Computed values

GaOsNbSr (F-43m, cubic) / DFT-LDA / calculated band gap: 0.15 eV
layered lithium niobite, uniaxial [11-20] strain of +3% / GLLB-SC / calculated band gap: 1.97 eV
TiCu2BaS3Se (P1, triclinic) / r²SCAN+D3(BJ)-ATM / calculated band gap: 1.05 eV
Li2AlGaI8 (C2), -0.75% uniaxial strain along [001] / optB88-vdW / calculated band gap: 2.67 eV
GaAl3InCuO8 (R3m, rhombohedral), biaxial ε_∥ = -1%, (0001) plane / TASK / calculated band gap: 0.66 eV
Al4CuRh (R-3m, rhombohedral) / HSE12 / calculated band gap: 0.00 eV
rubidium hydride (Pm-3m, cubic) / TASK / calculated band gap: 5.01 eV; vs experimental value: RbH (Fm-3m): band gap = 4.91 eV (powder, optical transmission)
SnSrN2 (I-42d, tetragonal) / DFT (PBEsol) / calculated band gap: 1.17 eV
CoRuSc2 (Fm-3m, cubic) / r2SCAN meta-GGA / calculated band gap: 0.00 eV
HfLaGe (Fmmm, orthorhombic) / HSE06 hybrid DFT / calculated band gap: 0.00 eV
Ga5PN2Sb2 (R3m, rhombohedral) / HSE12s+SOC / calculated band gap: 0.00 eV
CuLaO2 (P6_3/mmc, hexagonal), biaxial ε_∥ = -0.5%, (0001) plane / TM / calculated band gap: 2.45 eV
HgTi2I4 (C2/m, monoclinic) / HSE06 hybrid DFT (remark: doubtful) / calculated band gap: 0.41 eV
Fr2Mn2BrCl5 (Amm2), +2.4% uniaxial strain along [100], other dimensions held / MVS (remark: not the ground state) / calculated band gap: 2.91 eV
TiSnSe2Te2 (P3m1, trigonal) / PBEsol+DMFT / calculated band gap: 0.00 eV
cadmium sulphide (R3m, rhombohedral) / HSE06 hybrid DFT / calculated band gap: 2.14 eV; vs experimental value: CdS (P63mc): band gap = 2.58 eV (at 1.3 K)
Ag2B2SeTe3 (C2, monoclinic), biaxial ε_∥ = -1.5%, (001) plane / HSE06 hybrid DFT / calculated band gap: 1.68 eV
YPdP (F-43m) / TM / calculated band gap: 0.51 eV
Sr2SeTe (R-3m, rhombohedral) / HSE06 hybrid DFT / calculated band gap: 2.45 eV
Al2MgB6 (R-3m, rhombohedral) / HSE06 hybrid DFT / calculated band gap: 0.00 eV
LiHfRhPb (F-43m) / B1WC / calculated band gap: 1.89 eV
TaCu3S3Te (R3m, rhombohedral) / RS-DDH / calculated band gap: 2.58 eV
Al5ScN6 (P-4m2, tetragonal) / evGW@r²SCAN / calculated band gap: 4.55 eV
CuAu3Cl4 (I-42m, tetragonal) / HSE06 hybrid DFT / calculated band gap: 0.93 eV
GaCuPdRu (Pmmm, orthorhombic) / HSE06 hybrid DFT / calculated band gap: 0.00 eV
Ag6InSb (P-6m2) / DFT (PBEsol) / calculated band gap: 0.00 eV
AlBN2 (R3m), +0.75% shear strain between [1-100] and [0001] / DD-r²SCANH / calculated band gap: 4.94 eV
Ga2CuAgS2Te2 (C2, monoclinic), same cell size and shape as AgCuIn2S2Te2 / HSE06 hybrid DFT / calculated band gap: 0.97 eV
LiNbO3 (P4mm) / QSGW / calculated band gap: 4.83 eV; vs experimental value: LiNbO3 (R3c): optical gap = 3.78 eV
zinc-blende boron phosphide, uniaxial [001] strain of -1.6% / HSE06 hybrid DFT / calculated band gap: 1.63 eV; vs experimental value: unstrained BP (F-43m): band gap = 2.2 eV (powder, optical spectroscopy)
GaTlMg6N (F-43m, cubic) / r²SCAN+D3(BJ) / calculated band gap: 0.00 eV
HfSnO3 (R3m, rhombohedral) / HSE06 hybrid DFT / calculated band gap: 3.74 eV